Calculated properties

DFT (PBE) run on orthorhombic tridymite (silica) (space group C222₁) finished: cell volume per atom = 15.7 Å³/atom [expt.: volume 15.08 Å³/atom (diffraction)]
MS2 run on spinel tricobalt tetroxide, neutral Vac_Co center (6-fold site), 28-atom cell finished: net μ_spin per cell = 3 μ_B, largest local magnetic moment (spin contribution) = 2.676 μ_B
DFT (PBEsol) run on ordered LiTa₀.₅Nb₀.₅O₃ (space group R3̄), Ti_Nb center, 1 in 4 (remark: doubtful) finished: substitutional energy = 1.68 eV
DFT (PBEsol) run on AlIn₂PAs₂ (space group Imm2), (010) surface, 6.2 Å film finished: valence band maximum below the vacuum level = 5.06 eV
DFT (r2SCAN) run on Cu2FeSnSe4 (space group I-42m), neutral C interstitial, 32-atom cell finished: max. displacement of host atoms = 0.963 Å
DFT (r2SCAN) run on MnCo2 (space group P-3m1), (0001) surface, 11.9 Å film (remark: doubtful: it includes the strain energy of another functional's geometry) finished: surface energy γ = 2.41 J m-2
DFT (PBEsol) run on Na₂HCl (space group R3̄m), (112̄0) surface, 7.4 Å film finished: height difference between the highest and lowest nuclei in the film = 6.244 Å, min. internuclear distance = 2.240 Å
DFT (LDA) run on Al2AsN (space group Cm), (010) surface, 5.4 Å film finished: valence band maximum below the vacuum level = 4.88 eV